PET-OMat-S (machine-learned potential) predicts that rhombohedral InGaZnO4 (#160) has a volume per atom of 12.2 Å³/atom.

PBEsol+D3(BJ) predicts that trigonal MgAl2SiO6 (#164) has a volume per atom of 9.7 Å³/atom.

DFT (PBEsol) gives tetragonal BaSrHf2O6 (#121) a volume per atom of 13.9 Å³/atom.

DFT (PBE) gives rhombohedral ZrWN2 (#166) a volume per atom of 11.1 Å³/atom.

PET-OMat-S (machine-learned potential) predicts that trigonal Zn2STe (#156) has a volume per atom of 24.8 Å³/atom.

DFT (PBE) predicts that ScIn2GaN4 (Cmmm) (+2.4% biaxial strain in the (001) plane) has a volume per atom of 12.3 Å³/atom.

PET-OMAD-S (machine-learned potential) gives orthorhombic NaLiC2 (#44) a volume per atom of 15.1 Å³/atom.

PET-OMAD-S (machine-learned potential) gives orthorhombic HfZrN (#31) a volume per atom of 15.3 Å³/atom.

DFT (r2SCAN) predicts that cubic VC has a volume per atom of 9.0 Å³/atom. As measured, it has a volume of 9.14 Å³/atom (diffraction).

DFT (PBEsol) gives trigonal GaAl2As3 (#156) (-2.4% (0001) biaxial strain) a volume per atom of 22.2 Å³/atom.

DFT (PBEsol) predicts that Hf3SiO8 (Immm) (+1.6% uniaxial strain along [010]) has a volume per atom of 11.3 Å³/atom.

DFT (PBE) gives trigonal Nb2ZrC3 (#164) a volume per atom of 11.8 Å³/atom.

DFT (PBEsol) predicts that orthorhombic Zn7SnS4Se4 (#65) has a volume per atom of 17.9 Å³/atom.

PET-MAD-S 1.6 (machine-learned potential) gives hexagonal K6ZnTe4 (#186) (+2% (0001) biaxial strain) a volume per atom of 39.3 Å³/atom.

DFT (PBEsol) gives Cu4InGa3O8 (P-3m1) a volume per atom of 11.6 Å³/atom.

MACE-MPA-0 (machine-learned potential) gives tetragonal Sr2ZrPbO6 (#83) a volume per atom of 14.9 Å³/atom.